Computed values

Ta (space group Im-3m)
functional: DFT (PBE)
bulk modulus: 194 GPa
measured: bulk modulus 194.2 GPa (298 K, isothermal, ultrasonic)

SiS2 (space group P42/nmc)
functional: PBE+D3(BJ)
bulk modulus: 36 GPa

GeSi3C3Sn (space group Pm, No. 6)
functional: PET-MAD-S 1.6 (machine-learned potential)
bulk modulus: 98 GPa

Re3TaS4Te4 (space group R3m, No. 160)
functional: PET-MAD-S 1.6 (machine-learned potential)
bulk modulus: 66 GPa

B2NP (space group P3m1, No. 156)
functional: DFT (PBEsol)
bulk modulus: 222 GPa

vacancy-ordered double perovskite HfCs2Cl6
functional: DFT (PBE)
bulk modulus: 9 GPa

IrCoSi2 (space group Pmn21)
functional: MACE-MPA-0 (machine-learned potential)
remark: doubtful: it relaxed to a cell whose proportions differ from the given one's by over 8%
bulk modulus: 188 GPa

GaSb (space group P6_3mc, No. 186), same cell size and shape as InSb
functional: r²SCAN+D3(BJ)
bulk modulus: 18 GPa
measured: unstrained GaSb (F-43m): bulk modulus 56.2 GPa (300 K, from elastic constants)

In4SeS3 (space group Pm)
functional: PET-OMAD-S+D3(BJ) (machine-learned potential)
bulk modulus: 48 GPa

Al2Ga4P3As3 (space group P3m1, No. 156)
functional: GFN1-xTB (tight binding)
bulk modulus: 59 GPa

Cu2Cd2N (space group P4/mmm)
functional: PET-OMat-S (machine-learned potential)
bulk modulus: 68 GPa

Al4AgPtRu2 (space group R-3m, No. 166)
functional: SevenNet-0 (machine-learned potential)
bulk modulus: 171 GPa

ordered TlCl0.5Br0.5 (space group Fd-3m, No. 227)
functional: PET-OMAD-S (machine-learned potential)
bulk modulus: 22 GPa

ordered Ge0.5Si2.5N4 (space group Pm, No. 6)
functional: PET-OMat-S+D3(BJ) (machine-learned potential)
bulk modulus: 227 GPa

β-Sn
functional: DFT (PBEsol)
bulk modulus: 57 GPa
measured: bulk modulus 58.2 GPa (β, 293 K)

Co3Rh (space group Cmmm, No. 65)
functional: MACE-MPA-0 (machine-learned potential)
bulk modulus: 207 GPa

Ag7Li (space group Fm-3m, No. 225)
functional: DFT (PBEsol)
bulk modulus: 101 GPa

AlBNSb (space group P-6m2, No. 187)
functional: PBE+D3(BJ)
bulk modulus: 74 GPa

cubic TaBiBa2O6
functional: DFT (PBE)
bulk modulus: 127 GPa

zinc-blende CdTe
functional: PET-OMAD-S (machine-learned potential)
bulk modulus: 41 GPa
measured: bulk modulus 42.1 GPa

InAg2Mg (space group Fm-3m, No. 225), same cell size and shape as MgAg2Cd
functional: r2SCAN meta-GGA
bulk modulus: 90 GPa

trigonal Te (space group P3_121, No. 152)
functional: PET-OMat-S+D3(BJ) (machine-learned potential)
bulk modulus: 34 GPa
measured: bulk modulus 23.3 GPa (298 K)

MgNaP (space group P4/nmm, No. 129)
functional: PET-MAD-S 1.6 (machine-learned potential)
bulk modulus: 42 GPa

Ge4SSe2Te (space group C2/m)
functional: PET-OMAD-S (machine-learned potential)
bulk modulus: 62 GPa